crystal  space group  system  theory  remark  result  experiment
Ir$_{5}$WTi$_{6}$  Cmmm  (010) facet, 12.9 Å thick  r2SCAN meta-GGA  -  surface energy γ 2.1 J m-2  -
SnMgBaAs$_{2}$  Cmc2$_{1}$  (100) facet, 4.5 Å thick  r2SCAN meta-GGA  -  valence band maximum below the vacuum level 3.6 eV  -
K2CdGeSe3S  Cm  -  B3LYP  doubtful: it includes the strain energy of another functional's geometry  mixing enthalpy with respect to I-42m K$_{2}$CdGeSe$_{4}$ and I-42m K$_{2}$CdGeS$_{4}$ 2.436 meV per atom  -
WNb$_{3}$C$_{4}$  R-3m  -  HSE06 hybrid DFT  doubtful: it includes the strain energy of another functional's geometry  ΔE$_{f}$ -0.5 eV atom⁻¹  -
ZnTl$_{2}$SiTe$_{4}$  I-42m  (100) facet, 16.7 Å thick  vdW-DF2  -  electron affinity 5.0 eV  -
HfMnMgSe$_{4}$  Imma  neutral Mn vacancy, 28 atoms per supercell  PBEsol+DMFT  -  long-time d-shell moment in the paramagnet (maximum over sites) 4.444 μB; largest unscreened (instantaneous) d-shell local moment 4.494 μB  -
Li3Ag2O4  C2/m  -  MACE-MPA-0 (machine-learned potential)  -  Debye temperature from elastic wave velocities 392.6 K  -
Pd2Cu3  C2/m  neutral Cu vacancy (site 1 of 2), 30-atom cell  r2SCAN meta-GGA  -  average displacement of first-nearest-neighbor atoms away from the defect site -0.019 Å; maximum displacement of a host atom from its unrelaxed position 0.104 Å  -
pyrochlore gadolinium stannate  -  -  DFT (PBEsol)  -  lattice constant a 10.45 Å  a = 10.459 Å (powder X-ray diffraction)
InScS$_{2}$  R-3m  -  DFT (PBEsol)  doubtful: the gap is so narrow that the bands may be inverted  electron effective mass 0.95 m₀  -
TiHf$_{3}$Se$_{4}$Te$_{4}$  P3m1  neutral Hf antisite on the Te site (site 4 of 4), 36 atoms per supercell  r2SCAN+D3(BJ)  -  DOS near E$_{F}$ (about ±0.4 eV) 0.450 states/eV per atom  -
Hf2Te3SCl4  Cm  -  r2SCAN+D3(BJ)  -  avg. NN distance (S) 2.410 Å; avg. NN distance (Te) 2.606 Å  -
Na4H4Cl5F3  Cm  -  DFT-LDA  doubtful  directional harmonic mean hole mass ⟨1/m$_{h}$*⟩⁻¹ 2.157 m₀  -
Bi$_{2}$Ag$_{9}$Y  C2/m  neutral Y antisite on the Ag site (site 1 of 3), 36-atom cell, μ$_{i}$ = μ$_{i}$(pure element)  HSE06 hybrid DFT  doubtful: it includes the strain energy of another functional's geometry  E$_{form}$ -1.0 eV  -
Ti3Sn  Pm-3m  K substituting for Ti, 1 in 24  r2SCAN+SOC  -  DOS near E$_{F}$ (about ±0.4 eV) 1.294 states/eV per atom  -
Ga$_{2}$Ag$_{3}$Sr  C2/m  (110) facet, 12.4 Å thick  DFT (PBEsol)  -  surface energy γ 1.0 J m-2  -